DFT results

Within r²SCAN-L, Y15RuO24 in R-3, No. 148 is found to have a maximum spin magnetic moment on a single atom of 0.827 μB. Within DFT-HSE06, Rb2TiF5 in Immm, No. 71 is found to have a maximum spin magnetic moment on a single atom of 0.785 μB. The (100) surface of Ni4ZnO5 in C2/m (8.5 Å film) was studied in HISS (remark: not the ground state), where its maximum spin magnetic moment on a single atom equals 1.738 μB. Within DFT-PBEsol, KAgReBr3Cl3 in P1, No. 1 is found to have a maximum spin magnetic moment on a single atom of 2.087 μB and a KAgReCl6–KAgReBr6 mixing energy (P312 endmembers as reference) of -1.872 meV/atom. Within DFT-HSE06, KRuO4 in I4_1/a, No. 88 is found to have a maximum spin magnetic moment on a single atom of 0.446 μB. As measured, it has an ordered moment of 0.57 μB (for Ru, 3.5 K, neutron powder diffraction). Within PBEsol+SOC, GdRuO4 in P2_1/c, No. 14 (remark: not the ground state) is found to have a maximum spin magnetic moment on a single atom of 6.724 μB and a magnitude of the largest atomic orbital magnetic moment of 0.014 μB. TlCdCrCl6 in P312, No. 149 was studied in HSE12, where its maximum spin magnetic moment on a single atom equals 2.901 μB. Within SCAN+rVV10, the point defect Te_{Br} in Y2O2BrI in P4mm, No. 99 (site fraction 1/4) (remark: doubtful: differences from other cells or methods may come from unequal k-meshes, smearings or other settings) is found to have a maximum spin magnetic moment on a single atom of 0.432 μB. Cs2NaCrF6 (110) in Fm-3m, No. 225 (d_slab = 9.2 Å) was studied in r²SCAN+rVV10, where its maximum spin magnetic moment on a single atom equals 2.550 μB. Within DFT-HSE06, EuCuOSe in P4/nmm is found to have a maximum spin magnetic moment on a single atom of 5.976 μB. Within DFT-r2SCAN, EuIn2Ir4Ge4 in I-42m, No. 121 is found to have a maximum spin magnetic moment on a single atom of 6.838 μB. Within rMS-RPBEl, the point defect V_{Ga}[0] (next to 4 N) in InGa2N2As in P3m1, No. 156 (48-atom simulation cell) is found to have a maximum spin magnetic moment on a single atom of 0.173 μB. Within WC, VGeO4 in I4_1md, No. 109 is found to have a maximum spin magnetic moment on a single atom of 0.960 μB. Ba3Fe2O5Br2 in I2_13, No. 199 was studied in mBEEF (remark: not the ground state), where its maximum spin magnetic moment on a single atom equals 4.038 μB. orthorhombic YFeO3 (100) in Pnma, No. 62 (d_slab = 11.1 Å) was studied in DFT-HSE06 (remark: doubtful: the run may have ended in a false, metastable or unconverged electronic or spin state), where its maximum spin magnetic moment on a single atom equals 3.876 μB. CuMoO4 in Cmcm, No. 63 was studied in DFT-HSE06, where its maximum spin magnetic moment on a single atom equals 0.786 μB. Within TPSS, Be16PO15 in Cm, No. 8 is found to have a maximum spin magnetic moment on a single atom of 0.338 μB. Within PBEsol+SOC, Si substituting for As in Cs2Sr2PAs in P4mm (25% Si) (remark: doubtful: differences from other cells or methods may come from unequal k-meshes, smearings or other settings) is found to have a maximum spin magnetic moment on a single atom of 0.168 μB. CsK2Cr3Te6 in C2/m, No. 12 was studied in vdW-DF-cx, where its maximum spin magnetic moment on a single atom equals 3.221 μB. CsNiC3N3S3 in P2_1/c, No. 14 was studied in DFT-r2SCAN, where its maximum spin magnetic moment on a single atom equals 1.603 μB. The point defect As_{S} (next to 4 Bi) in SrBi2S4 in Cmcm, No. 63 (12.5% As substitution) was studied in DFT-HSE06 (remark: doubtful), where its maximum spin magnetic moment on a single atom equals 0.612 μB. Bi substituting for Mg in Li2MgBr4 in Cmmm (1 in 8) was studied in DFT-HSE06 (remark: doubtful: differences from other cells or methods may come from unequal k-meshes, smearings or other settings), where its maximum spin magnetic moment on a single atom equals 0.426 μB. Within v2-sregTM, substitutional vanadium on the Ta site (site 1 of 2) in Ta2WMoS8 in P3m1, No. 156 (site fraction 1/6) is found to have a maximum spin magnetic moment on a single atom of 1.202 μB. The point defect V_{In}[0] in InAsO4 in I4_1/amd, No. 141 (36-atom simulation cell) was studied in mTASK, where its maximum spin magnetic moment on a single atom equals 0.741 μB.